Calculations on Al1 O6 Y3 (Cm, #8) (ε_biax = +1.2% in the (001) plane) with DFT (PBEsol) yield a volume of 14.1 Å³/atom.
With BLYP, we obtain for body-centered cubic aluminum (external pressure of 2 GPa) a density of states within about 0.2 eV of the Fermi level of 0.442 states/eV per atom, a mean Fermi velocity of 16.75 10⁵ m/s, an elastic constant C11 of 22.27 GPa, an elastic constant C12 of 62.76 GPa and an elastic constant C44 of 18.86 GPa.
Calculations on Ga2TeS (R-3m) with DFT (PBE) yield a bulk modulus of 54 GPa.
Calculations on a sheet of Mo2SSe3 with rSCAN yield a hole mass (harmonic mean over directions) of 0.601 m_e.
With PET-MAD-S 1.6 (machine-learned potential), we obtain for Cl6 Cs2 Ti1 W1 (P3̄m1, #164) (remark: without LO-TO splitting) a top optical phonon of 289 cm-1.
With DFT (r2SCAN), we obtain for Ba2ZrTiO6 (Fm-3m) (on the lattice of Pb2ZrTiO6) a calculated smallest direct gap of 2.925 eV.
Calculations on Ni5AuSn2 (Amm2) (on the lattice of Cu5AuSn2) with DFT (PBE) yield a density of states within about 0.2 eV of the Fermi level of 0.794 states/eV per atom.
With GFN1-xTB (tight binding), we obtain for B3 In1 N4 (P4̄3m, #215) a bulk modulus of 249 GPa.
With DFT (PBE), we obtain for NbVCo6 (R3m) a volume of 11.4 Å³/atom.
With DFT (PBE), we obtain for lanthanum aluminum oxide (LaAlO₃) (P6₃/mmc, #194) an energy of formation of -3.10 eV/atom. When LaAlO3 (perovskite, R-3c) is measured, the formation enthalpy is -1801.6 kJ/mol (298 K).
With DFT (PBEsol), we obtain for Ga1 Mn3 (Pm, #6) ((001) biaxial strain, ε_∥ = +1.5%, ε_⊥ = 0) a mean distance to the nearest neighbour of 2.460 Å, a shortest distance from Mn to its first shell of neighbours of 2.408 Å and a longest distance from Mn to its first shell of neighbours of 2.669 Å.
With PBEsol+D3, we obtain for ordered Ga₀.₅Al₀.₅P (Cm, #8) (ε_[010] = +1.2%, uniaxial) a hole mass (harmonic mean over directions) of 0.360 m_e.
With r²SCANh, we obtain for ordered Cd₀.₅Zn₀.₅S₀.₅Se₀.₅ (Pmm2, #25) (ε_[001] = +0.8%, uniaxial) a calculated smallest direct gap of 1.934 eV. Measurements on Cd0.5Zn0.5S0.5Se0.5 (wurtzite, P63mc) find a band gap of 2.43 eV (film, 300 K, optical transmission).
With DFT (LDA), we obtain for bixbyite aluminium oxide a hole mass (harmonic mean over directions) of 2.914 m_e.
Calculations on Fe2P-type Pt₂Ge (ε_[11̄00] = +1.5%, uniaxial) with PET-OMAD-S (machine-learned potential) yield an energy relative to the unstrained cell of 0.983 meV/atom and a uniaxial stress, positive in tension of 1.323 GPa.
Calculations on molybdenum triselenide (MoSe₃) (P2₁/m, #11) with rVV10 yield a volume of 27.8 Å³/atom.
Calculations on ordered W₀.₅Mo₀.₅S₁.₅Se₀.₅ (P3m1, #156) (ε_biax = -3% in the (0001) plane) with GFN1-xTB (tight binding) (remark: doubtful: it relaxed to a cell whose proportions differ from the given one's by over 8%) yield a volume of 16.8 Å³/atom.
With r²SCAN+rVV10, we obtain for lead dibromide (PbBr₂) (R3̄m, #166) a volume of 35.2 Å³/atom. Experimentally, PbBr2 (Pnma) has a volume of 30.32 Å³/atom (diffraction).
Calculations on As2 Cr1 Mn1 (P3̄m1, #164) with DFT (PBE) yield a net moment of 1.32 μB/atom.
With DFT (PBEsol), we obtain for ordered Sn₀.₂₅Ge₀.₂₅Si₀.₅N (I4̄, #82) a volume of 12.6 Å³/atom.
With DFT (PBEsol), we obtain for Mo1 N2 O2 Ti1 (C2/m, #12) (ε_biax = +1% in the (010) plane) a longest distance from O to its first shell of neighbours of 1.941 Å and a strain normal to the (010) plane of -0.619 %.
Calculations on Ba2SrO3 (P-3m1) (at 4 GPa) with DFT (PBE) yield a volume of 19.6 Å³/atom.
Calculations on zircon-type scandium orthophosphate (I4₁/amd, #141) (ε_[110] = +0.75%, uniaxial) with DFT (PBEsol) (remark: without LO-TO splitting) yield a top optical phonon of 1053 cm-1.
With SevenNet-0+D3(BJ) (machine-learned potential), we obtain for ordered Mg₀.₅Zn₀.₅Al₂O₄ (F4̄3m, #216) a volume of 9.5 Å³/atom.
With TPSS, we obtain for perovskite-type Mn₄C (ε_biax = -1% in the (111) plane) (remark: doubtful) a density of states within about 0.2 eV of the Fermi level of 0.720 states/eV per atom, a spin polarisation near the Fermi level of 36.34 % and a largest spin moment on one atom of 3.459 μB.
Calculations on As4P3Cl3 (Pc) (+1.5% biaxial strain in the (001) plane) with PBE+D3 yield a mean electron mass of 0.51 m_e.
Calculations on Al1 Ga1 O3 (R3̄, #148) (ε_biax = -0.75% in the (0001) plane) with HSE06@PBE yield a calculated smallest direct gap of 5.736 eV. Experiment gives Al1 Ga1 O3 (alloy, R-3c) a band gap of 6.45 eV (film, XPS energy-loss onset).
With GFN1-xTB (tight binding), we obtain for Al1 B3 N4 (Pm, #6) (ε_[100] = -2%, uniaxial) (remark: doubtful) a hole mass (harmonic mean over directions) of 1.245 m_e.
With CHGNet 0.3.0 (machine-learned potential), we obtain for Zn5SSe2Te2 (Imm2) (-0.8% uniaxial strain along [100]) an energy relative to the unstrained cell of 0.188 meV/atom and a uniaxial stress, positive in tension of -0.225 GPa.
With DFT (r2SCAN), we obtain for a sheet of C (remark: doubtful) a work function of 4.27 eV.
With PBEsol+D3(BJ), we obtain for moissanite-6H (silicon carbide) (ε_biax = +1.5% in the (0001) plane) a mean electron mass of 0.43 m_e. Experiment gives unstrained SiC (6H, P63mc) an electron mass of 0.61 m_e.
With GFN1-xTB (tight binding), we obtain for ordered GaP₀.₂₅As₀.₅Sb₀.₂₅ (I4̄2m, #121) (with the lattice vectors of In₄PAs₂Sb) a lowest optical phonon at the zone centre (negative if imaginary) of 66.09 cm⁻¹.